First-principles data

* rock-salt SrTe [Fm-3m]: DFT-LDA elastic stiffness constant C33 96.4 GPa, elastic stiffness constant C44 15.6 GPa, elastic stiffness constant C66 15.6 GPa
* 3C-SiC [F-43m]: OFR2 elastic stiffness constant C33 389 GPa, elastic stiffness constant C44 243 GPa, elastic stiffness constant C66 243 GPa [measured: C44 256 GPa (zinc blende (3C, beta), quoted earlier experiment)]
* spodumene (LiAlSi2O6): PBE+D3 elastic stiffness constant C33 264 GPa, elastic stiffness constant C44 96.2 GPa, elastic stiffness constant C66 77.8 GPa
* GaN: r2SCAN meta-GGA elastic stiffness constant C33 400 GPa, elastic stiffness constant C44 98.0 GPa, elastic stiffness constant C66 115 GPa [measured: C33 381 GPa (wurtzite, single crystal, GaN substrate), C44 105 GPa (wurtzite, single crystal, bulk), C66 123 GPa (give or take 10)]